{"formula": "CoTe", "sg": "P63/mmc", "xc": "PBEsol", "lattice constant a [Å]": 3.851, "lattice constant c [Å]": 5.203, "measured": "a = 3.89, c = 5.36 Å (NiAs type)"}
{"formula": "NiCu4", "sg": "R-3m", "xc": "PBEsol", "lattice constant a [Å]": 2.500, "lattice constant c [Å]": 30.78, "density [g/cm³]": 9.358, "mean distance to the nearest neighbour [Å]": 2.489, "shortest distance between two atoms [Å]": 2.481}
{"formula": "Ga", "sg": "Cmce", "case": "Cd substituting for Ga, 1 in 32", "xc": "PBEsol", "remark": "doubtful: the k-mesh, or the interpolation on it, may be too coarse", "lattice constant a [Å]": 4.404, "lattice constant b [Å]": 7.745, "lattice constant c [Å]": 4.588}
{"formula": "TiMoSe4", "sg": "P-6m2", "xc": "PBE+D3(BJ)", "lattice constant a [Å]": 3.356, "lattice constant c [Å]": 12.46}
{"formula": "Ge-IV", "xc": "PBEsol", "lattice constant a [Å]": 6.948, "measured": "a = 6.932 Å (BC8, 298 K, metastable, recovered from high pressure, powder X-ray diffraction)"}
{"formula": "NbS2", "sg": "P63/mmc", "xc": "PBE+D3(BJ)", "lattice constant a [Å]": 3.300, "lattice constant c [Å]": 11.49, "measured": "a = 3.31, c = 11.89 Å (2H)"}
{"formula": "PbCdTe2", "sg": "P63mc", "xc": "rVV10", "lattice constant a [Å]": 4.555, "lattice constant c [Å]": 16.71, "density [g/cm³]": 6.358, "mean distance to the nearest neighbour [Å]": 2.932, "mean spacing of the layers [Å]": 8.357}
{"formula": "magnetite (Fe3O4)", "xc": "PBEsol", "lattice constant a [Å]": 8.267, "measured": "a = 8.394 Å (diffraction)"}